| Crystal | Symmetry | System | Functional | Remark | Calculated VBM–CBM gap [eV] | experimental value |
|---|---|---|---|---|---|---|
| B3N2As | I-4m2 | +2.25% uniaxial strain along [110], other dimensions held | GFN1-xTB (tight binding) | - | 3.12 | - |
| trigonal BeZn2Se2Te | P3m1, No. 156 | - | hybrid DFT (HSE06) | - | 2.32 | - |
| tetragonal CaTiN2 | I-42d, No. 122 | - | hybrid DFT (HSE06) | - | 3.80 | - |
| trigonal ZrSn2S4Se2 | P3m1, No. 156 | +1.5% uniaxial strain along [11-20] | HSE06+D3(BJ) | - | 1.20 | - |
| monoclinic ordered Ga0.5Al0.5As0.75Sb0.25 | C2, No. 5 | - | HISS | - | 1.88 | - |
| hexagonal magnesium nitride chloride (Mg2NCl) | P63/mmc, No. 194 | - | evGW@r2SCAN | - | 4.56 | - |
| rhombohedral Ba2PdCu | R3m, No. 160 | - | HISS | - | 0.00 | - |
| monoclinic AgHg2GaSe2S2 | Cm, No. 8 | on the lattice of AgHg2InSe2S2 | hybrid DFT (HSE06) | - | 0.58 | - |
| orthorhombic Hf2Mo | Cmcm, No. 63 | +2% uniaxial strain along [010] | DFT-LDA | - | 0.00 | - |
| In2Al2GaSb4As | Imm2 | - | hybrid DFT (HSE06) | - | 0.68 | - |
| cubic AuAl | Pm-3m, No. 221 | - | hybrid DFT (HSE06) | - | 0.00 | AuAl (phase not stated): band gap 0 eV (metallic, no gap) |
| orthorhombic dicobalt carbide (Co2C) | Pnnm, No. 58 | -2.25% biaxial strain in the (001) plane | hybrid DFT (HSE06) | - | 0.00 | - |
| tetragonal AgAl4Si | I41/amd, No. 141 | - | WC | - | 0.00 | - |
| tetragonal Cu2ZnPbSe4 | I-42m, No. 121 | - | hybrid DFT (HSE06) | - | 0.00 | - |
| monoclinic ordered Ga0.25Al0.75N | C2/m, No. 12 | at 4 GPa | DD-RSH-CAM | - | 5.52 | Ga0.25Al0.75N (alloy, wurtzite, P63mc): band gap 5.25 eV (film, 300 K, deep-UV photoluminescence) |
| rhombohedral ordered Cd0.8Hg0.2S0.8Se0.2 | R3m, No. 160 | - | DFT (PBEsol) | - | 0.36 | - |
| monoclinic PbCd3Se2S2 | C2, No. 5 | +1.5% shear strain between [001] and [010] | B3LYP | - | 2.61 | - |
| orthorhombic AlCoIrNi | Pmmm, No. 47 | - | HISS | doubtful: it relaxed to a cell whose proportions differ from the given one's by over 8% | 0.00 | - |
| tetragonal ordered LiMg0.5Zn0.5Bi | P-4m2, No. 115 | on the lattice of Li2MgZnSb2 | hybrid DFT (HSE06) | - | 0.66 | - |
| monoclinic HfVSi2O7 | C2, No. 5 | - | PBEsol+DMFT | - | 3.19 | - |
| rhombohedral In5Ga2P3As4 | R3m, No. 160 | - | AK13 | - | 0.57 | - |
| tetragonal Al2ScSn | P4/mmm, No. 123 | - | SOGGA | - | 0.00 | - |
| monoclinic AgPt2Si | C2/m, No. 12 | - | hybrid DFT (HSE06) | - | 0.00 | - |
| monoclinic magnesium tetraphosphide (MgP4) | P21/c, No. 14 | at 2.5 GPa | hybrid DFT (HSE06) | - | 1.11 | - |
| cubic WRu2Ga | Fm-3m, No. 225 | - | r2SCAN-L | - | 0.00 | - |
| rhombohedral Zr2Mo3Ir | R-3m, No. 166 | - | HISS | - | 0.00 | - |
| CaIrNiP2 | I-4m2 | - | hybrid DFT (HSE06) | - | 0.00 | - |
| CsLi5Bi2 | P3m1 | - | B1WC | - | 0.56 | - |
| tetragonal CoAl2 | I4/mmm, No. 139 | on the lattice of RuAl2 | DFT-LDA | - | 0.00 | - |
| tetragonal HfZrAg | P4/nmm, No. 129 | - | hybrid DFT (HSE06) | - | 0.00 | - |
| CoPt4Ni | P4/mmm | +0.75% uniaxial strain along [100] | PBEsol+DMFT | - | 0.00 | - |
| orthorhombic KAg2Cl3 | Immm, No. 71 | - | hybrid DFT (HSE06) | - | 2.75 | - |